DFT results

Au1 Ca1 Mg2 [Cmcm, no. 63]
functional: r2SCAN meta-GGA
bulk modulus K: 47 GPa

CaC2 [I4/mmm]
functional: r2SCAN+rVV10
theoretical density: 2.26 g/cm³
energy relative to the most stable decomposition products: 109 meV/atom
cohesive energy E<sub>c</sub>: 6.02 eV/atom
expt.: density 2.22 g/cm³ (C11 tetragonal)

Ba6PtTi5O18 [P3m1]
functional: r2SCAN+rVV10
volume: 13.2 Å³/atom

Ti2Be2Ga [Cmmm], (010) surface
functional: BEEF-vdW, on RPBE's structures
ΔE<sub>ads</sub> of H* (DFT, BEEF-vdW): -0.68 eV
ΔE_CO* (BEEF-vdW): -3.45 eV
ΔΔE_ads(H − CO) from DFT with BEEF-vdW: 2.77 eV

Ba1 Cu3 O4 [Cmmm, no. 65]
functional: r2SCAN+rVV10
volume: 14.7 Å³/atom
expt.: volume 14.80 Å³/atom (diffraction)

Ru3 Si2 W1 [P4/mmm, no. 123]
functional: r2SCAN meta-GGA
particle elongation (Gibbs–Wulff construction): 1
flatness of the equilibrium crystal shape: 1.05
weighted surface energy γ̄ (Wulff shape): 2.402 J m⁻²
5 nm particle formation energy: -0.219 eV/atom
Wulff shape sphericity Ψ: 0.94

spinel Y<sub>2</sub>CdS<sub>4</sub>
functional: HSE06 hybrid DFT
calculated minimum direct band gap: 2.10 eV
calculated electronic band gap E<sub>g</sub> with SOC included: 2.06 eV

As1 La1 N1 Ni2 [Cmcm, no. 63]
functional: r2SCAN meta-GGA
bulk modulus K: 148 GPa

Co1 Pt5 [Cmmm, no. 65]
functional: r2SCAN meta-GGA
calculated band gap E<sub>g</sub>: 0.00 eV

Cu3 Pd4 [C2/m, no. 12], (31-1) face
functional: r2SCAN meta-GGA
work function φ: 5.02 eV

SrAg2Bi2 [P4/nmm], (201) surface
functional: r2SCAN+rVV10
γ<sub>surf</sub>: 0.69 J m⁻²

Sr3GeS4 [Pmn21]
functional: HSE06 hybrid DFT
calculated band gap E<sub>g</sub>: 2.75 eV